Simulation summary

Compound	Symmetry	Case	Theory	Remark	Result	measured
rutile SnO2	No. 136	pressurized to 4 GPa	HSE06	-	calculated energy gap 2.93 eV	SnO2 (P42/mnm) at ambient pressure: band gap 3.6 eV (300 K, optical)
YInAl2N4	No. 25	-	PBEsol	-	density ρ 5.943 g/cc; average distance from each atom to its closest neighbor 2.106 Å; lattice parameter a 3.075 Å; length of lattice vector b 4.556 Å; cell parameter along the c axis 6.258 Å; avg. NN distance at the In site (6 neighbors) 2.317 Å	-
La2RuTiO6	Fm-3m	-	LDA	-	cell volume per atom 11.7 Å3/atom	-
ordered Cd0.75Zn0.25F2	No. 65	-	GLLB-SC	-	calculated minimum vertical band gap 5.873 eV	-
ordered In0.5Al0.5Sb	No. 38	[100]–[010] shear strain: +1.5%	r2SCAN	-	calculated energy gap 0.00 eV	-
PdCoSi4	No. 166	-	PBEsol	-	cell volume per atom 14.0 Å3/atom	-
PtSe2	-	freestanding sheet, biaxially strained in plane by +4.8%	revPBE	-	calculated minimum vertical band gap 1.111 eV	-
Al2NP	No. 156	-	PBE	-	modulus of rigidity (Hill average) 58.05 GPa; Hill Young's modulus E_H 148.3 GPa; C11 182.5 GPa; C12 72.89 GPa; C13 62.12 GPa; C33 245.9 GPa	-
Ca6CN2Te	No. 123	-	MACE-MPA-0 (machine-learned potential)	-	formation energy -0.58 eV atom⁻¹	-
Ba2SrZr3O9	No. 65	-	PBEsol	-	formation energy -3.40 eV atom⁻¹	-
SnBiSbTe4	-	freestanding sheet	LDA	-	calculated minimum vertical band gap 0.801 eV	-
NbIn7	No. 229	-	MACE-MPA-0 (machine-learned potential)	-	formation energy 0.16 eV atom⁻¹	-
SrPbF4	R-3m	-1% biaxial strain in the (0001) plane	MACE-MPA-0 (machine-learned potential)	-	cell volume per atom 17.3 Å3/atom	-
ordered InP0.6Sb0.4	No. 8	(001) biaxial strain, ε = +1.2%	PBEsol	-	E_strain 2.211 meV atom⁻¹; average of the two in-plane principal stresses (tension taken as positive) 1.027 GPa	-
Ta4Co7Ag	C2/m	-	PBEsol	-	formation energy -0.07 eV atom⁻¹	-
ordered CdTe0.5S0.5	No. 8	-	r2SCAN	-	lattice parameter a 7.624 Å; length of lattice vector b 13.14 Å; cell parameter along the c axis 7.180 Å; density ρ 5.323 g/cc; average distance from each atom to its closest neighbor 2.622 Å; cell angle beta (conventional cell) 90.02 °	-
ordered AlSe0.5S0.5	No. 187	in the Ga2SeS lattice	PBE+D3(BJ)	-	calculated energy gap 1.01 eV	-
B2 LuIr	No. 221	-	SevenNet-0 (machine-learned potential)	-	K_0 151 GPa	-
Cu2InScO4	No. 12	in the Cu2InAlO4 lattice	PBEsol	-	electron effective mass 0.52 mₑ	-
SrCaHfPbO6	No. 216	-	SevenNet-l3i5 (machine-learned potential)	without LO-TO splitting	highest Γ-point phonon frequency 816 cm⁻¹	-
Sb3O7F	No. 65	-	PW91	-	cell volume per atom 13.2 Å3/atom	-
PtFe	R-3m	-	PBE	doubtful: it includes the strain energy of another functional's geometry	formation energy -0.12 eV atom⁻¹	PtFe (P4/mmm): formation enthalpy -46 kJ/mol (high-temperature direct synthesis calorimetry)
ordered Sr0.5Ca0.5F2	No. 129	-	PBEsol	-	lattice parameter a 3.942 Å; cell parameter along the c axis 11.22 Å; density ρ 3.878 g/cc; average distance from each atom to its closest neighbor 2.407 Å	-
ZnBi2TiO6	P4/mmm	-	LDA	-	cell volume per atom 11.7 Å3/atom	-
B4N3P	No. 187	-	r²SCAN+rVV10	-	electron effective mass 0.07 mₑ	-
YScO3	Pnma	-	MACE-MPA-0 (machine-learned potential)	-	cell volume per atom 12.5 Å3/atom	-
Na4FeO3	Cc	-	PBEsol	-	cell volume per atom 14.8 Å3/atom	volume 14.99 Å³/atom (diffraction)
Ta2CN	No. 187	-	optB88-vdW	without LO-TO splitting	highest Γ-point phonon frequency 663 cm⁻¹	-
CaZn2Si2	No. 44	-	PET-MAD-S 1.6 (machine-learned potential)	-	lowest zone-centre optic mode frequency (negative when imaginary) 24.71 cm⁻¹	-
Sn2HfS6	No. 164	-	PBE+D3(BJ)	-	electron effective mass 0.52 mₑ	-
TaNbO5	No. 31	(010) biaxial strain, ε = +0.75%	HSE06@PBE	-	calculated minimum vertical band gap 4.584 eV	-
Al3P2As	No. 156	[11-20]–[1-100] shear strain: +2.25%	PBEsol	doubtful	electron effective mass 0.32 mₑ	-